DFT results

compound	space group	experimental value	method	remark	ΔEf [eV/atom]
In₃VO₄Cl₄	Fmm2	-	BEEF-vdW	-	-1.56
IrGe	P6₃/mmc	IrGe (Pnma): formation enthalpy -66.21 kJ/mol (direct synthesis calorimetry)	LDA	-	-0.27
IrGe₂	Fm-3m	-	LAK	-	-0.22
Au₂SrBa₃O₄Br₂	Cm	-	r²SCAN	-	-2.24
PdB₂O₄	C2/c	-	vdW-DF2	-	-1.88
Th₂As₂Se	P-3m1	-	LDA+SOC	-	-1.22
AuMgCsS₂	Cmme	-	LDA	doubtful: it includes the strain energy of another functional's geometry	-1.12
Al₂BP₂As	P3m1	-	PET-MAD-S 1.6+D3(BJ) (machine-learned potential)	-	-0.39
TlAgCs₂F₆	Fm-3m	-	GAM	-	-2.24
NiIr₃Si₂	P-4m2	-	LDA	-	-0.49
Al4N3As	Pmm2	-	GGA-PBEsol	-	-0.97
Al₄AsSb₃	P3m1	-	HSE	doubtful: it includes the strain energy of another functional's geometry	-0.33
PtFrF₆	R-3m	-	HSE	doubtful: the cell isn't fully relaxed	-1.72
Hf2ZrRh6Ga3	Immm	-	AM05	doubtful: it includes the strain energy of another functional's geometry	-0.92
ScCdAsS	R3m	-	HSE	-	-0.99
GaZr₂Sb₃	P-4m2	-	r2SCAN-L	doubtful: it includes the strain energy of another functional's geometry	-0.61
Ti3MoC2As2	P3m1	-	PET-OMat-S (machine-learned potential)	-	-0.76
Hf3FeRh2	P4/mmm	-	LAK	doubtful: it includes the strain energy of another functional's geometry	-0.59
BiScCsH	P3m1	-	r²SCAN	-	-0.54
BiYLu₂O₆	R3	-	HSE	doubtful: it includes the strain energy of another functional's geometry	-3.04
AuScY	I4mm	-	GGA-PBEsol	-	-0.52
MgYPdAu	F-43m	-	MS2	-	-0.75
BiLiK₂	Cmcm	-	r²SCAN	-	-0.56
Sr4PbTeSe4	I4/m	-	r²SCAN	-	-1.97